{"compound": "Cu4FeAl5", "space_group": "P4/mmm, no. 123", "method": "DFT (PBEsol)", "volume [Å³ per atom]": 12.6}
{"compound": "PtCo2PdNi4", "space_group": "Pmmm, no. 47", "system": "+1% strain applied along the [100] axis", "method": "EAM (force field)", "volume [Å³ per atom]": 11.9}
{"compound": "Sr3Sc2O7", "space_group": "I4/mmm, no. 139", "method": "DFT (PBEsol)", "volume [Å³ per atom]": 14.3}
{"compound": "K5AgAs2", "space_group": "R-3m", "method": "DFT (PBEsol)", "volume [Å³ per atom]": 31.7}
{"compound": "chalcopyrite CuInS2", "space_group": "I-42d", "system": "at 6 GPa", "method": "DFT (r2SCAN)", "volume [Å³ per atom]": 19.8, "lab value": "CuInS2 (I-42d) at ambient pressure: volume 21.22 Å³/atom (diffraction)"}
{"compound": "MgSnGeO5", "space_group": "C2/c, no. 15", "method": "DFT (r2SCAN)", "volume [Å³ per atom]": 11.9}
{"compound": "Ag2AlBSe4", "space_group": "I-4, no. 82", "method": "r2SCAN-L", "volume [Å³ per atom]": 22.0}
{"compound": "Y2TiCu6", "space_group": "P6/mmm", "method": "PET-OMat-S (machine-learned potential)", "volume [Å³ per atom]": 16.6}
{"compound": "K2TaNbO6", "space_group": "P4/mmm, no. 123", "method": "DFT (PBEsol)", "volume [Å³ per atom]": 12.7}
{"compound": "AgCu8", "space_group": "I4/mmm, no. 139", "method": "DFT (r2SCAN)", "volume [Å³ per atom]": 12.2}
{"compound": "Cu7Cd", "space_group": "Fm-3m", "system": "at 5 GPa", "method": "DFT (r2SCAN)", "volume [Å³ per atom]": 12.2}
{"compound": "Ti5Cu3Pt2", "space_group": "P3m1, no. 156", "method": "DFT (PBEsol)", "volume [Å³ per atom]": 14.7}
{"compound": "LuCuO2", "space_group": "R-3m, no. 166", "system": "-2.4% strain applied along the [1-100] axis", "method": "DFT (r2SCAN)", "volume [Å³ per atom]": 14.4}
{"compound": "Pd5CdSb", "space_group": "P4/mmm, no. 123", "method": "DFT (PBEsol)", "volume [Å³ per atom]": 16.9}
{"compound": "V5Cu", "space_group": "P4/mmm, no. 123", "method": "SevenNet-l3i5 (machine-learned potential)", "volume [Å³ per atom]": 13.3}
{"compound": "Hf2Ta3Si4", "space_group": "P21/c, no. 14", "method": "DFT (r2SCAN)", "volume [Å³ per atom]": 16.2}
{"compound": "In2CoSn", "space_group": "P63/mmc, no. 194", "method": "SevenNet-l3i5 (machine-learned potential)", "volume [Å³ per atom]": 20.4}
{"compound": "MnCu7", "space_group": "I4/mmm, no. 139", "method": "DFT (PBEsol)", "volume [Å³ per atom]": 11.7}
{"compound": "Y2AuZn", "space_group": "Fm-3m", "method": "DFT (PBEsol)", "volume [Å³ per atom]": 22.1}
{"compound": "K2ScTlCl6", "space_group": "R3, no. 146", "system": "R3-type order, 30% pairs of dissimilar atoms", "method": "hybrid DFT (HSE06)", "volume [Å³ per atom]": 32.1}
{"compound": "Ag2TiWO6", "space_group": "R3, no. 146", "method": "CHGNet 0.3.0+D3(BJ) (machine-learned potential)", "volume [Å³ per atom]": 13.1}
{"compound": "LaPtGaSi", "space_group": "Cmcm, no. 63", "method": "hybrid DFT (HSE06)", "volume [Å³ per atom]": 20.4}
{"compound": "BaLaMn2S5", "space_group": "P4/mmm, no. 123", "system": "(001) in-plane biaxial strain of +0.75%", "method": "MACE-MPA-0 (machine-learned potential)", "volume [Å³ per atom]": 23.3}
{"compound": "WSe2", "space_group": "P-6m2", "system": "at 1.5 GPa", "method": "GFN1-xTB (tight binding)", "volume [Å³ per atom]": 18.9, "lab value": "WSe2 (P63/mmc) at ambient pressure: volume 20.15 Å³/atom (diffraction)"}